With vdW-DF-cx, we obtain for cesium manganese bromide (space group P6₃/mmc) a V/N of 31 Å3/atom. In experiments on it, the volume is 32.76 Å³/atom (diffraction).

Calculations on HoIr (space group Pm-3m) with MACE-MPA-0 (a learned potential that was trained on PBE), at its own relaxed structure and not DFT's yield a V/N of 20 Å3/atom. Experimentally, it has a volume of 19.36 Å³/atom (diffraction).